DFT results

PET-OMAD-S (machine-learned potential) gives Ga3P2As [I-4m2] (remark: without LO-TO splitting) a top zone-centre optical mode of 354 1/cm.

MS2 predicts that antifluorite lithium sulfide (at a pressure of 6 GPa) has an average volume per atom of 13.7 A^3/atom. As measured, Li2S (Fm-3m) at ambient pressure has a volume of 15.62 Å³/atom (diffraction).

DFT-PBEsol gives GaAl$_2$N$_3$ [I4/mmm, No. 139] (+1% uniaxial strain parallel to [100]) (remark: doubtful) a c-axis κ$_{lat}$ at room temperature of 17.91 W/(m K).

PET-OMAD-S (machine-learned potential) gives B1 rubidium chloride (remark: without LO-TO splitting) a top zone-centre optical mode of 111 1/cm. Experiment gives RbCl (Fm-3m) a highest zone-centre phonon of 118 cm⁻¹ (film, far-infrared transmission).